First-principles data

Q: What does PET-MAD-S 1.6 (machine-learned potential) give for Heusler TaNi₂Al (biaxially strained by +0.5% in the (001) plane)?
A: The cell volume per atom is 13 A^3/atom.

Q: What does r2SCAN0 give for orthorhombic perovskite LaInO₃ (-1.5% uniaxial deformation along [100])?
A: The cell volume per atom is 14 A^3/atom.
Measurements on unstrained LaInO3 (Pnma) find a volume of 13.97 Å³/atom (295 K, diffraction).

Task: estimate the rigid-ion Morse (force field) result for SiGeO₄ (P1, No. 1) (at a pressure of 2 GPa).
Answer: cell volume per atom 13 A^3/atom

Q: What does GGA-PBEsol give for Cd4Mg2Se5Te (Cm)?
A: The cell volume per atom is 29 A^3/atom.